| Crystal | Space group | Case | observed | Theory | Remark | Result |
|---|---|---|---|---|---|---|
| cubic NaNbO₃ | - | - | volume = 12.24 Å³/atom (diffraction) | LDA | - | cell volume per atom 12.3 Å³ per atom |
| Al2SeS | P-6m2 | -1.2% biaxial strain in the (0001) plane | - | PBE+D3(BJ) | - | cell volume per atom 22.5 Å³ per atom |
| Cs₂AuInBr₆ | Fm-3m, #225 | - | - | PBE | without LO-TO splitting | highest optical phonon frequency at Γ 141 cm-1 |
| LaCuOSe | P4/nmm, #129 | under biaxial strain of -0.8% in the (001) plane | unstrained LaCuOSe (P4/nmm): band gap = 2.8 eV (direct) | HSEsol | - | calculated band gap 2.68 eV |
| VSnTe₄ | P3m1, #156 | collinear AFM, moments changing sign from one (0001) plane to the next | - | PBE+D3(BJ) | - | net magnetic moment μ 0.00 μB per atom |
| GaSbSe₂Te | - | 2D form | - | GLLB-SC | - | calculated band gap 0.31 eV |
| ZnHg₄S₅ | I-4m2, #119 | - | - | LDA | - | cell volume per atom 23.6 Å³ per atom |
| WReTe₄ | P-6m2, #187 | external pressure of 3 GPa | - | rVV10 | - | unit-cell parameter a 3.599 angstrom; lattice parameter c 13.46 angstrom; calculated density 9.683 g cm⁻³; average nearest-neighbour interatomic distance 2.736 angstrom; average nearest-neighbor distance at the 6-coordinate W site 2.761 angstrom |
| ScGe₂SbTe₅ | P3m1, #156 | under biaxial strain of -0.5% in the (10-10) plane | - | rev-vdW-DF2 | - | lattice parameter c 16.96 angstrom; calculated density 6.054 g cm⁻³; average nearest-neighbour interatomic distance 2.924 angstrom; shortest Sb–X distance (X in the first shell) 2.969 angstrom; longest Sb bond length in the first coordination shell 3.255 angstrom; strain along the (10-10) plane normal 0.348 % |
| Co₃In₆Al₃Ge | P6₃/mmc, #194 | - | - | PBE | - | net magnetic moment μ 0.00 μB per atom |
| Mg₂CdHg₃O₆ | R3, #146 | - | - | PBEsol | - | cell volume per atom 15.1 Å³ per atom |
| Zn₆As₃BrCl₂ | P31m, #157 | - | - | rVV10 | - | calculated band gap 0.00 eV |